Computed values

K3Sc3Se2STe3 in Cm, +1.6% uniaxial strain along [100] / DFT-PBEsol (remark: without LO-TO splitting) / top optical phonon: 268 cm-1
PdAu₇ in #225 / PET-OMAD-S (machine-learned potential) (remark: without LO-TO splitting) / top optical phonon: 165 cm-1
Sc₂MnAuC in #123, 6 GPa / DFT-r2SCAN (remark: not the ground state; without LO-TO splitting) / top optical phonon: 685 cm-1
IrAg7 in Fm-3m, -1.5% biaxial strain in the (001) plane / CHGNet 0.3.0 (machine-learned potential) (remark: without LO-TO splitting) / top optical phonon: 174 cm-1
La₂FeZnO₆ in #148, 5 GPa / DFT-r2SCAN (remark: doubtful; without LO-TO splitting) / top optical phonon: 674 cm-1
cadmium peroxide in #205, lattice parameters set to ZnO₂ values / DFT-r2SCAN (remark: without LO-TO splitting) / top optical phonon: 1066 cm-1
GaPSe4 in P-42c / PET-OMat-S+D3(BJ) (machine-learned potential) (remark: doubtful: it relaxed to a cell whose proportions differ from the given one's by over 8%; without LO-TO splitting) / top optical phonon: 421 cm-1
Na₂BiOF₅ in #107 / DFT-PBEsol (remark: without LO-TO splitting) / top optical phonon: 662 cm-1
AgTi₄ in #139, lattice parameters set to AgAl₄ values / DFT-HSE06 (remark: without LO-TO splitting) / top optical phonon: 281 cm-1
Sn₂Ge₅Si in #156 / GFN1-xTB (tight binding) (remark: without LO-TO splitting) / top optical phonon: 372 cm-1
Cd₂Zn₃S₂Te₃ in #160 / PET-OMat-S+D3(BJ) (machine-learned potential) (remark: without LO-TO splitting) / top optical phonon: 311 cm-1
zinc-blende ZnSe in F-43m, +2.25% uniaxial strain along [110] / DFT-PBEsol (remark: without LO-TO splitting) / top optical phonon: 208 cm-1; vs experiment: unstrained ZnSe (zinc blende, F-43m): highest zone-centre phonon = 205 cm⁻¹ (powder, 300 K, Raman scattering)
LaCoP in #109, -1.6% isotropic strain within the (001) plane / DFT-PBEsol (remark: without LO-TO splitting) / top optical phonon: 337 cm-1
LuFCl₂ in #15 / DFT-r2SCAN (remark: without LO-TO splitting) / top optical phonon: 483 cm-1
bismuth orthoniobate in #60, lattice parameters set to BiVO₄ values / r2SCAN+D3(BJ) (remark: without LO-TO splitting) / top optical phonon: 785 cm-1; vs experiment: unstrained BiNbO4 (Pnna): highest zone-centre phonon = 894 cm⁻¹ (powder, Raman scattering at room temperature)
NiAs-type scandium monotelluride, uniaxially strained by +3% along [112̄0] / PET-MAD-S 1.6 (machine-learned potential) (remark: without LO-TO splitting) / top optical phonon: 206 cm-1
YIrH₆ in #166 / DFT-HSE06 (remark: without LO-TO splitting) / top optical phonon: 2229 cm-1
NiPdAg₂O₄ in #10 / DFT-r2SCAN (remark: without LO-TO splitting) / top optical phonon: 639 cm-1
Zr₂VAl₃ in #166, +2.4% [0001] uniaxial strain, lateral dimensions fixed / DFT-r2SCAN (remark: without LO-TO splitting) / top optical phonon: 454 cm-1
Ga₃Al₃Sb₄As₂ in #156 / DFT-PBEsol (remark: without LO-TO splitting) / top optical phonon: 334 cm-1
CaZnF5 in C2/c / PET-MAD-S 1.6 (machine-learned potential) (remark: without LO-TO splitting) / top optical phonon: 577 cm-1
ZrNbSn in I4/mmm, +3% biaxial strain in the (110) plane / MACE-MPA-0 (machine-learned potential) (remark: without LO-TO splitting) / top optical phonon: 206 cm-1
ε-tantalum(III) nitride in #189, 6 GPa / DFT-HSE06 (remark: without LO-TO splitting) / top optical phonon: 735 cm-1
KZrO3 in C2/m / DFT-r2SCAN (remark: without LO-TO splitting) / top optical phonon: 967 cm-1
Hf₂SSeTe₂ in #156 / r2SCAN+D3(BJ) (remark: without LO-TO splitting) / top optical phonon: 296 cm-1
Nb₂Ni₃RhAl₆ in #107 / DFT-PBEsol (remark: without LO-TO splitting) / top optical phonon: 362 cm-1
Ba₄SSe₃ in #166 / DFT-PBEsol (remark: without LO-TO splitting) / top optical phonon: 210 cm-1
Hg₂Ag₃ in #12 / DFT-HSE06 (remark: without LO-TO splitting) / top optical phonon: 120 cm-1
VRh in #51, lattice parameters set to CrRh values / DFT-HSE06 (remark: without LO-TO splitting) / top optical phonon: 292 cm-1
TiNi₂Sn in #225 / DFT-PBEsol (remark: without LO-TO splitting) / top optical phonon: 216 cm-1
sulfurous anhydride in #4, 3 GPa / rVV10 (remark: without LO-TO splitting) / top optical phonon: 1210 cm-1; vs experiment: SO2 (Aea2) at ambient pressure: highest zone-centre phonon = 1322 cm⁻¹ (infrared absorption)
Ba₂Bi₃ in #71, -2% isotropic strain within the (001) plane / DFT-PBEsol (remark: without LO-TO splitting) / top optical phonon: 116 cm-1